tetragonal Ba2PbZr3O9 (#123)
functional: SevenNet-0 (machine-learned potential)
isotropic shear modulus μ (Hill approximation): 78.97 GPa
Hill Young's modulus EH: 202.3 GPa
second-order elastic constant C11: 282.5 GPa
second-order elastic constant C12: 91.57 GPa
second-order elastic constant C13: 88.42 GPa
second-order elastic constant C33: 283.4 GPa

TaGe (F-43m)
functional: SevenNet-l3i5 (machine-learned potential)
remark: doubtful: the cell is unstable against strain in DFT
second-order elastic constant C11: 89.63 GPa
second-order elastic constant C12: 108.6 GPa
second-order elastic constant C44: -22.38 GPa

orthorhombic tin(II) fluoride, uniaxially strained by -2% along [100]
functional: rev-vdW-DF2
longest Sn–neighbour distance in the first coordination sphere: 2.380 Å
average transverse strain: 0.525 %

trigonal GaAlN2 (#156)
functional: PBEsol
lowest ω_opt(Γ) (< 0 if imaginary): 181.2 1/cm
relative permittivity εr (electronic contribution, averaged over directions): 5.127
directionally averaged long-wavelength refractive index: 2.264
double refraction (ne − no): 0.037
observed: Al0.5Ga0.5N (alloy, P63mc): electronic permittivity 4.4 (film, in the basal plane, infrared ellipsometry)